Simulation summary

At the a hybrid's calculation of manganese's light (HSE06 ΔSCF on r2SCAN+U's structure, scaled to measurement) level, PbSb2O6-type calcium metaantimonate shows a Mn²⁺ photoluminescence (PL) energy of 2.513 eV.

According to a fit to the RPA's screening (on r2SCAN's bands), rhombohedral ordered ZnSe₀.₇₅S₀.₂₅ [#160] has a screening parameter of 1.23 Å⁻¹.

According to r2SCAN+rVV10, Reuss's bound at 300 K, SnAs2 [Pa-3] has a bulk modulus (Reuss bound) at 300 K calculated with r²SCAN of 61.2 GPa.

According to DFT (r2SCAN), the (001) surface of Zr3GeO8 [I-42m] has an electron affinity χ from a semilocal functional of 3.30 eV and a depth of the valence band maximum below the vacuum level in semilocal DFT of 7.94 eV.

At the DFT (r2SCAN) level, the (110) cubic IrPSr surface [#198] shows a work function of 2.36 eV.

At the r2SCAN+rVV10 level, PtCu2 [I41/amd] shows a net magnetization of 0.00 μB per atom.

At the hybrid DFT (HSE06) level, Ag2BeSnS4 [I-4] shows an enthalpy of formation of -0.54 eV per atom.

At the DFT (r2SCAN) level, triclinic Al₄O₁₁Y₄ [#1] shows a shear modulus of 114 GPa and a Young's modulus of 283 GPa.

According to DFT (r2SCAN), the (20-21) hexagonal La₃Pt₅ surface [#189] has a surface energy γ of 1.16 J/m².

At the hybrid DFT (HSE06) level, monoclinic HNa₂O₅PZn [#14] shows a computed band gap of 5.62 eV.

According to hybrid DFT (HSE06), triclinic O₃₂S₈Te₇Zr [#1] has a net magnetization of 0.00 μB per atom.

At the DFT (r2SCAN) level, Tm3S2 [R-3m] (remark: 4f moments left out) shows a max. atomic moment of 0.12 Bohr magnetons, a volume magnetization μ_0M of 0.08 T, an abs(P(E_F)) of 36 % and a magnetic energy difference ΔE = E_other − E_FM (lowest-energy other order) of 8 meV per magnetic atom.

At the r2SCAN+rVV10 level, tetragonal Ge₂TaZr₂ [#127] shows a bulk modulus K of 160 GPa.

According to DFT (r2SCAN), triclinic Ag₂CdS₃SeSi [#1] has a volumetric mass density of 4.78 g cm⁻³, a signed distance to the hull of all other phases (positive above) of 14 meV per atom and an atomisation energy per atom of 3.40 eV per atom.

At the DFT (r2SCAN) level, monoclinic Cu₂Ge₃O₈ [#12] shows a shear modulus of 79 GPa and a Young's modulus of 203 GPa.

Experimentally, Bi2Se3 (R-3m) has a volume of 28.38 Å³/atom (diffraction). According to rev-vdW-DF2, rhombohedral Bi2Se3 [R-3m] has a cell volume per atom of 29.1 Å^3/atom.

According to r2SCAN+D4, tetragonal Cd₅OS₄ [#119] has a computed band gap of 1.20 eV.

According to DFT (r2SCAN), Co32B31Cl [Pm] (no spin) has a cell volume per atom of 7.7 Å^3/atom.

At the DFT (r2SCAN) level, the (023) surface of Zr2O [Pbcn] shows a surface energy γ of 1.95 J/m².

At the r2SCAN+rVV10 level, Sc4SnS2 [I41/amd] shows a volumetric mass density of 4.08 g cm⁻³, a signed distance to the hull of all other phases (positive above) of 163 meV per atom, an atomisation energy per atom of 5.16 eV per atom and a DOS(E_F) of 0.76 per eV per atom.

At the r2SCAN+rVV10 level, orthorhombic Ca₂Ga₅Zn₃ [#72] shows a net magnetization of 0.00 μB per atom.

At the hybrid DFT (HSE06) level, orthorhombic CuNaS₃Zr [#63] shows a net magnetization of 0.00 μB per atom.

At the r2SCAN+U level, Mn16O3SF24 [I-42m] shows a net magnetization of 0.00 μB per atom.

Measurements on ZnSnO3 (R3c) find a band gap of 3.4 eV. At the DD-r2SCANH with spin-orbit coupling level, LN-type zinc metastannate shows a computed band gap of 4.19 eV.

According to r2SCAN+rVV10, the (001) orthorhombic Ni₂SeTaTe surface [#62] (no spin) has a surface energy γ of 0.20 J/m².

According to DFT (r2SCAN), the (001) monoclinic Hf₇Mg₁₆O₃₂Tc surface [#12] has a surface energy γ of 0.83 J/m².

At the DFT (r2SCAN) level, the (100) surface of Sr6SnO8 [Fm-3m] shows a surface energy γ of 0.61 J/m².

At the DFT (r2SCAN) level, hexagonal As₃CaRh₆Si [#187] shows an enthalpy of formation of -0.82 eV per atom.

At the r2SCAN+rVV10 level, a selenium interstitial (Seᵢ) in monoclinic SnTe₅Y₅ [#12] (remark: with one Te atom pushed out of its site, with the framework broken) shows a Se binding energy (one added atom) of 0.33 eV.

According to G₀W₀@r2SCAN, wurtsalt N₂ZnZr has an onset energy of fast electron-initiated impact ionization (G0W0) of 6 eV, a G0W0 quasiparticle lifetime of electrons 15 eV above the conduction band minimum of 0.61 fs and a computed G0W0 band gap used for the impact ionization rates of 3.15 eV.

At the r2SCAN+rVV10 level, the (011) orthorhombic Ag₂SiTe₃ surface [#44] shows a surface energy γ of 0.38 J/m².

According to BEEF-vdW, rhombohedral BiSc₂Se [#166] (compare: mixture) has a BEEF-vdW formation energy of -1.054 eV per atom, a Bayesian error estimate for the energy of formation (BEEF-vdW) of 0.204 eV per atom, an uncertainty in the energy above the competing-phase mixture of 24 meV per atom and a fraction of ensemble samples in which its formation from the competing phases is energetically favourable of 1 %.